Calculations on a neutral vacancy on the tellurium sublattice (V_{Te}) (next to 3 Sb) in a sheet of SnScSbTe4 (28-atom supercell, referenced to the pure elements) with DFT (PBE) (remark: doubtful: it includes the strain energy of another functional's geometry) yield a formation energy of 1.34 eV.
With GFN1-xTB (tight binding), we obtain for a tellurium substitutional on selenium (Te_{Se}) in ZrSSe (space group Imma) (substitution level 1/8) a calculated widest gap near the Fermi level of 0.249 eV and a calculated gap between filled and empty levels of 0.249 eV. As measured, undoped ZrSSe (alloy, P-3m1) has a band gap of 1.32 eV (optical absorption).
Calculations on a neutral sulfur interstitial (S_{i}) in rhombohedral WS2 (36-atom supercell) with GFN1-xTB (tight binding) yield a calculated widest gap near the Fermi level of 1.268 eV and a calculated gap between filled and empty levels of 1.268 eV. As measured, undoped WS2 (3R, R3m) has an optical gap of 2.07 eV.
With DFT (PBEsol), we obtain for Hf3ZrO8 (space group P-42m) a volume of 10.9 Å³ per atom.
With DFT (PBEsol), we obtain for a neutral S vacancy (next to 1 Bi and 1 Sb) in BiSbS3 (space group C2) (30-atom cell) a mean outward shift of the defect site's first shell of neighbours of -0.801 Å and a largest shift of a host atom of 1.529 Å.
Calculations on a neutral chromium-on-niobium antisite defect (Cr_{Nb}) in NbW2CrP2 (space group P4mm) (24-atom supercell) with DFT (PBE) yield a density of states within about 0.4 eV of the Fermi level of 0.614 states/eV per atom.
With r2SCAN meta-GGA, we obtain for a neutral vacancy on the molybdenum sublattice (V_{Mo}) in MoB4 (space group Immm) (25-atom simulation cell, Mo-rich chemical potentials) (remark: doubtful: it includes the strain energy of another functional's geometry) a formation energy of 4.81 eV.
Calculations on the (100) surface plane of In2Al3As5 (space group Imm2) (8.3 Å thick layer) with DFT-LDA yield an ionization potential of 5.30 eV.